DFT results

CaMgSi (Pnma) | optB86b-vdW | vL 6.92 km s⁻¹ | speed of sound (shear) 4.30 km s⁻¹ | Debye characteristic temperature 499 K
fcc Ca (Fm-3m) | revPBE+D3 | vL 4.15 km s⁻¹ | speed of sound (shear) 2.23 km s⁻¹ | Debye characteristic temperature 210 K [measured: longitudinal speed of sound 4.39 km/s, transverse speed of sound 2.49 km/s, Debye temperature 230 K (compiled low-temperature limit)]